Computed values

PBEsol gives O8Si3Zr in P-4m2 (biaxially strained by -3% in the (001) plane) an E_strained − E_unstrained of 11.51 meV atom⁻¹ and a mean in-plane stress σ∥ (positive = tensile) of -3.004 GPa. r²SCAN+D3(BJ) predicts that ZnPb3O4 (zinc lead oxide) in P4mm has an electron effective mass of 0.46 m_e. PBEsol predicts that Ti7NiSi8 in Cm (+1.6% biaxial strain in the (100) plane) has a computed energy gap of 0.00 eV. r2SCAN gives PbNbO3 (lead niobium oxide) in Pm-3m (same cell size and shape as BaNbO3) a computed energy gap of 0.00 eV. HSE06@PBE gives orthorhombic BaCl2 in Pnma a computed minimum direct energy gap of 6.335 eV. PBE+D3(BJ) predicts that Hf5S6Se4 in P3m1 has an atomic volume of 22.6 Å^3/atom. PBE predicts that mixed-valence perovskite AuCl3Cs (uniaxially strained by +2.4% along [001]) has a computed minimum direct energy gap of 0.595 eV. Experimentally, unstrained HfMn6Sn6 (P6/mmm) has an ordered moment of 2.18 μB (powder, for Mn, 2 K, neutron diffraction). PBE predicts that HfMn6Sn6 in P6/mmm (+1.5% biaxial strain in the (0001) plane) has a DOS within ~0.4 eV of EF of 0.582 states/eV per atom, a near-EF spin polarization of -4.43 %, a maximum spin magnetic moment on a single atom of 2.387 Bohr magnetons, an E_strained − E_unstrained of 6.096 meV atom⁻¹ and a mean in-plane stress σ∥ (positive = tensile) of 3.789 GPa. MEAM (force field) gives 2H-SiC in P63mc (started as wurtzite) a relative total energy (R3m phase taken as zero) of 3.08 meV atom⁻¹. PBE gives TiMoN (titanium molybdenum nitride) in I4_1md (biaxially strained by +1.6% in the (001) plane) a relative change in the (001) interplanar spacing of -2.066 %. r2SCAN predicts that ordered PbTi0.5Zr0.5O3 in P4/mmm has a computed minimum direct energy gap of 2.737 eV. Stillinger-Weber (force field) gives Cd3STe2 in I-4m2 (biaxially strained by -1% in the (100) plane) an E_strained − E_unstrained of 1.700 meV atom⁻¹ and a mean in-plane stress σ∥ (positive = tensile) of -0.890 GPa. PBE gives ordered Si1.5Sn0.5C in P3m1 (biaxially strained by -1.2% in the (0001) plane) an a-axis lattice constant of 3.470 Å, a cell parameter along the c axis of 9.062 Å, a ρ_calc of 3.989 g/cm³, a ⟨dNN⟩ of 1.987 Å, a shortest center-to-vertex distance in the Sn coordination polyhedron of 2.188 Å and a longest Sn bond length in the first coordination shell of 2.188 Å. Stillinger-Weber (force field) predicts that ordered Cd0.75Hg0.25S0.75Se0.25 in P3m1 (+3.6% shear, axes [1-100] and [11-20]) has an E_strained − E_unstrained of 3.658 meV atom⁻¹ and a shearing stress of 1.263 GPa. Stillinger-Weber (force field) gives ordered Hg0.25Cd0.75S0.5Se0.5 in P3m1 (biaxially strained by +2% in the (0001) plane) an atomic volume of 27.0 Å^3/atom. r²SCAN0 predicts that Hf2TiS6 (hafnium titanium sulfide) in C2/m has a computed minimum direct energy gap of 2.317 eV. optB88-vdW predicts that ordered Ta0.5Nb0.5As in Imm2 (biaxially strained by +0.5% in the (001) plane) has an atomic volume of 18.0 Å^3/atom. WC gives A-La2O3 (remark: doubtful: it includes the strain energy of another functional's geometry) a relative total energy (Ia-3 phase taken as zero) of -5.02 meV atom⁻¹. PET-OMat-S (machine-learned potential) gives ordered Ba0.5Ca0.5NbO3 in P4/mmm (+1.5% biaxial (110) strain at constant perpendicular cell length) an E_strained − E_unstrained of 6.883 meV atom⁻¹ and a mean in-plane stress σ∥ (positive = tensile) of 5.163 GPa. PBEsol gives TaNbP2 in Pc (-1.5% biaxial strain in the (001) plane) an a-axis lattice constant of 4.617 Å, a lattice constant b of 4.618 Å, a cell parameter along the c axis of 6.171 Å, a ρ_calc of 9.139 g/cm³, a ⟨dNN⟩ of 2.500 Å and a shortest center-to-vertex distance in the P coordination polyhedron of 2.499 Å. HSE03 predicts that CdI2-type HfS2 has a computed minimum direct energy gap of 2.486 eV. In experiments on unstrained Pb2O3 (monoclinic, P21/c), the density is 9.95 g/cm³. PBEsol predicts that Pb2O3 (lead oxide) in Cmcm (uniaxially strained by +1% along [100]) has an a-axis lattice constant of 3.385 Å, a lattice constant b of 11.05 Å, a cell parameter along the c axis of 8.141 Å, a ρ_calc of 10.09 g/cm³, a ⟨dNN⟩ of 2.249 Å and a shortest center-to-vertex distance in the Pb coordination polyhedron of 2.208 Å. PBE gives ordered Hf0.25Zr0.75O2 in Amm2 an a-axis lattice constant of 3.615 Å, a lattice constant b of 7.227 Å, a cell parameter along the c axis of 10.54 Å, a ρ_calc of 7.000 g/cm³ and a ⟨dNN⟩ of 2.074 Å. LDA predicts that the Ru-Co-Al compound RuCoAl2 in P4/mmm (biaxially strained by -2.4% in the (001) plane) has a lowest zone-center optical phonon frequency (negative if imaginary) of 190.4 1/cm. PBE predicts that Pb2HfSnO6 (lead hafnium tin oxide) in P4/mmm (pressure: 20 GPa) has a computed energy gap of 2.49 eV. MACE-MPA-0 (machine-learned potential) gives O4SiTi in P2 (+3% biaxial (010) strain at constant perpendicular cell length) an E_strained − E_unstrained of 6.518 meV atom⁻¹ and a mean in-plane stress σ∥ (positive = tensile) of 2.334 GPa. PBEsol+D3 predicts that ordered Mg0.5Zn0.5O in R-3m (remark: without LO-TO splitting) has a highest optical phonon frequency at Γ of 634 1/cm. MACE-MPA-0 (machine-learned potential) predicts that EuPbTi2O6 (europium lead titanium oxide) in P4/mmm has a bulk elastic modulus of 179 GPa. LAK gives ZrMoSi4 (zirconium molybdenum silicide) in P2 a DOS within ~0.4 eV of EF of 0.255 states/eV per atom. PET-OMat-S (machine-learned potential) predicts that ordered Cd0.5Zn0.5S in P3m1 has a polycrystalline shear modulus in the Voigt-Reuss-Hill approximation of 23.41 GPa, a VRH Young's modulus of 62.01 GPa, a C11 of 87.97 GPa, a C12 of 44.17 GPa, a C13 of 38.91 GPa and a C33 of 111.6 GPa. SevenNet-0 (machine-learned potential) predicts that CaVS3 (calcium vanadium sulfide) in P4mm (remark: doubtful: it relaxed to a cell whose proportions differ from the given one's by over 8%) has a polycrystalline shear modulus in the Voigt-Reuss-Hill approximation of 11.79 GPa, a VRH Young's modulus of 32.37 GPa, a C11 of 66.19 GPa, a C12 of 30.64 GPa, a C13 of 28.13 GPa and a C33 of 74.78 GPa. In experiments on NTi (Fm-3m), the density is 5.4 g/cm³ (cubic, 293 K) and a = 4.24 Å (cubic, 298 K). PBE gives rock-salt NTi in Fm-3m a ρ_calc of 5.365 g/cm³, a ⟨dNN⟩ of 2.123 Å, an a-axis lattice constant of 4.247 Å and a ⟨d⟩ from the Ti site to its 6 NNs of 2.123 Å.